First-principles data

Pb3Se2S in P63/mmc / Meep, on r²SCAN+rVV10 with the gap of HSE06 / wire-grid polarizer extinction ratio at 365 nm: 44.6 dB / WGP transmittance at 365 nm: 63 %
GaAlO3 in R32 / r2SCAN / lattice thermal conductivity along the a axis at 600 K from the Boltzmann transport equation with r2SCAN: 6.56 W/(m K) / lattice contribution to the thermal conductivity along b at 600 K (Boltzmann transport, r2SCAN meta-GGA): 6.56 W/(m K) / phonon thermal conductivity along the c axis at 600 K from r2SCAN Boltzmann transport calculations: 7.37 W/(m K) / cutoff MFP giving half of the total lattice thermal conductivity at 600 K by the BTE with the r2SCAN meta-GGA: 23.2 nm / κL (avg., isotopically pure, 600 K, r2SCAN-BTE): 6.85 W/(m K) / relative weight of four-phonon processes in the scattering of heat-conducting phonons at 600 K (r2SCAN Boltzmann transport): 7.0 %
PaMn₂ in Fd-3m / r2SCAN / average volume per atom: 16 Å³/atom
WBO₃ in R-3c / HSE06 / average volume per atom: 10 Å³/atom
Rb₃ReO₅ (001) in P2₁ / r2SCAN / surface energy: 0.2 J m-2
half-Heusler LaPdBi / HSE06 / computed energy band gap: 0.5 eV [experiment: band gap = 0.05 eV (polycrystal, thermal activation of resistivity above room temperature)]
La₂Ti₄O₁₁ in P6₃/m / HSE06 / computed energy band gap: 3.5 eV
Cs₄Rb₄Au₇Br in P-43m, carriers: holes / PBEsol, with the gap widened to HSE06's / high-frequency dielectric constant with the band gap corrected to the HSE06 value: 4.9 / ε_static (Eg widened to the HSE06 value): 10.1